First-principles data

MACE-MPA-0 (machine-learned potential) predicts that cesium sodium iron chloride double perovskite (Fm-3m) (+1.5% [001]/[110] shear strain) has an E(ε) − E(0) of 0.175 meV atom⁻¹ and a τ<sub>shear</sub> of 0.132 GPa.
optB88-vdW predicts that strontium iodide (SrI<sub>2</sub>) (R-3m) has an average volume per atom of 45.7 Å³ per atom. As measured, SrI2 (Pbca) has a volume of 41.18 Å³/atom (diffraction).
LDA predicts that Sn3P4 (P-43m) has an electron effective mass m* of 0.33 mₑ.
PET-MAD-S 1.6 (machine-learned potential) gives La4Al4SeS (C2/m) an arithmetic mean of the Voigt and Reuss shear moduli of 35.78 GPa, a Young's modulus (Voigt–Reuss–Hill average) of 90.38 GPa, a highest zone-center phonon frequency of the computed cell of 373.2 cm-1, an energy of mixing ΔE<sub>mix</sub> (reference states: La<sub>2</sub>Al<sub>2</sub>Se and La<sub>2</sub>Al<sub>2</sub>S, both in space group R-3m) of 2.085 meV atom⁻¹, a VRH Poisson's ratio of 0.263 and a polycrystalline longitudinal sound velocity of 4.789 km s⁻¹.
WC gives magnesium acetylide (MgC<sub>2</sub>) (P4<sub>2</sub>/mnm) (ε<sub>biax</sub> = +1% in the (001) plane) a calculated minimum direct band gap of 3.023 eV.
r2SCAN gives Na<sub>2</sub>InAlSe<sub>4</sub> (I-4) a lattice parameter a of 6.680 angstrom, a c-axis lattice parameter of 10.12 angstrom, a mass density of 3.705 g/cm³, a mean distance to the closest neighbouring atom of 2.541 angstrom and an average distance from Se to its 4 nearest neighbors of 2.692 angstrom.
PBEsol gives Mg<sub>4</sub>SSe<sub>2</sub>Te (R3m) an average volume per atom of 26.8 Å³ per atom.
MACE-MPA-0 (machine-learned potential) gives PbB<sub>2</sub>HfSe<sub>6</sub> (R-3) (remark: without LO-TO splitting) an ω<sub>max</sub>(Γ) of 560 cm-1.
HISS+SOC gives BeZnGe<sub>2</sub>N<sub>4</sub> (I-4) (under an applied pressure of 4.5 GPa) a calculated band-gap energy of 4.87 eV.
SevenNet-l3i5 (machine-learned potential) predicts that PdIn<sub>2</sub> (Fm-3m) (remark: without LO-TO splitting) has an ω<sub>max</sub>(Γ) of 124 cm-1.
r2SCAN predicts that YZr<sub>2</sub>N<sub>3</sub> (I4/mmm) (ε<sub>biax</sub> = +0.5% in the (001) plane) has a lowest q = 0 optical phonon frequency ν<sub>opt</sub> (minus sign if imaginary) of 176.6 cm-1.
r2SCAN predicts that Sc<sub>2</sub>AuAl (P4/mmm) (remark: without LO-TO splitting) has an ω<sub>max</sub>(Γ) of 270 cm-1.
WC predicts that BeCdGeTe4 (I-4) has an average volume per atom of 29.2 Å³ per atom.
r2SCAN gives magnesium orthogermanate (Mg<sub>2</sub>GeO<sub>4</sub>) (Imma) (ε_[001] = +1%, uniaxial) a lowest q = 0 optical phonon frequency ν<sub>opt</sub> (minus sign if imaginary) of 159.3 cm-1.
N12 predicts that ZrTi<sub>2</sub>InC (P4/mmm) (remark: without LO-TO splitting) has an ω<sub>max</sub>(Γ) of 648 cm-1.
MS-B86bl gives In<sub>3</sub>As<sub>2</sub> (R-3m) a N(E) within ~0.2 eV of E<sub>F</sub> of 0.348 states/eV per atom.